First-principles data

TlFeSbBr6 (space group P-1) / r2SCAN+rVV10 / volume per atom: 31.9 Å³/atom
DyCo2Ge2 (space group I4/mmm) / PBE / formation energy per atom: -0.60 eV/atom
Na3Fe6O10 (space group C2/c) / r2SCAN+U / calculated density: 4.57 g/cm³ / signed distance to the hull of all other phases (positive above): 49 meV per atom
MnPd3 (space group P63/mmc) / PBE / net magnetization: 0.00 μ_B/atom
Ag2Se (space group P4212) / r2SCAN / volume per atom: 23.4 Å³/atom; vs lab value: Ag2Se (P212121): volume = 19.80 Å³/atom (diffraction)
Ba2AgTeO6 (space group I4/m) / r2SCAN / net magnetization: 0.00 μ_B/atom
Rb3Ag3F13 (space group P1) / r2SCAN / calculated density: 4.05 g/cm³ / signed distance to the hull of all other phases (positive above): 45 meV per atom / atomization energy per atom: 2.96 eV/atom
BaZr2O5 (space group Cmmm) / HSE06 / formation energy per atom: -3.39 eV/atom